Simulation summary

DFT (r2SCAN) gives MgLa2GeO6 (R-3) (-2% biaxial strain in the (0001) plane) an energy relative to the unstrained cell of 11.52 meV/atom and a mean in-plane stress, positive in tension of -7.697 GPa.

DFT (r2SCAN) predicts that PdB (I41/amd) (remark: doubtful: the cell is unstable against strain in DFT) has an elastic constant C44 of 4.15 GPa and a Poisson's ratio (Hill average) of 0.460.

HLE16 predicts that Ga2MgTe4 (Aem2) (remark: doubtful) has a hole mass (harmonic mean over directions) of 0.518 m_e.

PET-OMAD-S (machine-learned potential) predicts that AlIn4N3P2 (Cm) has a formation energy of -0.2 eV per atom.

DFT-PBEsol gives CsSiS3 (P-1) a formation energy of -0.9 eV per atom.

SG4 predicts that Sb3Se4 (P63/m) has a density of states within about 0.4 eV of the Fermi level of 0.432 states/eV per atom.

hybrid DFT (HSE06) gives CaNaSbCl6 (P312) a volume of 29 Å³ per atom.

SevenNet-0 (machine-learned potential) predicts that AlNiCo8Nb2 (P3m1) has a formation energy of -0.1 eV per atom.

DFT-PBEsol gives Sr2SH2 (I4/mmm) a volume of 18 Å³ per atom.

SevenNet-l3i5 (machine-learned potential) predicts that TiTa2Al2 (P4/mbm) has a volume of 17 Å³ per atom.

PET-MAD-S 1.6 (machine-learned potential) gives Be3Zn4Se3Te4 (R3m) a volume of 23 Å³ per atom.

MACE-MPA-0 (machine-learned potential) gives Ru3V (Pm-3m) a bulk modulus of 262 GPa.

DFT-PBEsol gives SrCl2 (strontium chloride) (P63/mmc) a volume of 24 Å³ per atom. In the lab, SrCl2 (Fm-3m) shows a volume of 28.23 Å³/atom (diffraction).

DFT (LDA) gives MgRbAs (P4/nmm) (in the RbMgSb lattice) (remark: doubtful) a hole mass (harmonic mean over directions) of 0.591 m_e.

DFT (r2SCAN) predicts that LaAgSeSO8 (P3m1) has a mean electron effective mass of 0.63 electron masses.

hybrid DFT (HSE06) predicts that Ag5Se2Cl (C2/m) (+2.4% equibiaxial strain in (001), other strain components zero) has a calculated smallest direct gap of 2.178 eV, a hole mass (harmonic mean over directions) of 0.730 m_e, an energy relative to the unstrained cell of 7.003 meV/atom and a mean in-plane stress, positive in tension of 2.037 GPa.